DFT results

cubic perovskite KMnCl3; r2SCAN+U; cell volume per atom: 25.4 Å3/atom
monoclinic FeF3 [No. 12]; r2SCAN+U+rVV10; cell volume per atom: 13.2 Å3/atom [measured: FeF3 (R-3c): volume = 12.98 Å³/atom (diffraction)]
La2Au12Al7 [P-6]; r²SCAN; cell volume per atom: 18.7 Å3/atom
tetragonal CrPd9Al2 [No. 123]; r²SCAN; cell volume per atom: 14.6 Å3/atom
trigonal CaMgAu2Zn2 [No. 164]; r²SCAN; cell volume per atom: 19.5 Å3/atom
trigonal La4Sn2I3 [No. 164]; r2SCAN+rVV10; cell volume per atom: 38.0 Å3/atom
monoclinic Y2ZnSi2 [No. 12]; r²SCAN; cell volume per atom: 20.5 Å3/atom
Na5VO5 [Pbcm]; r²SCAN; cell volume per atom: 13.7 Å3/atom
rhombohedral CsTlAg2Br6 [No. 146]; r2SCAN+rVV10; cell volume per atom: 31.3 Å3/atom
monoclinic Rb2Er2HfTe6 [No. 12]; r2SCAN+rVV10; cell volume per atom: 37.4 Å3/atom
BaCu(SeO4)2 [P-1]; r2SCAN+U; cell volume per atom: 13.8 Å3/atom
Cs2NpO4 [I4/mmm]; r2SCAN+U; cell volume per atom: 20.5 Å3/atom
hexagonal Zr4C3P [No. 194]; r²SCAN; cell volume per atom: 14.4 Å3/atom
K3Bi3SnTe8 [R-3m]; r2SCAN+rVV10; cell volume per atom: 38.0 Å3/atom
monoclinic ScNiP [No. 11]; r²SCAN; cell volume per atom: 13.8 Å3/atom
hexagonal NiZn15 [No. 187]; r²SCAN; cell volume per atom: 13.6 Å3/atom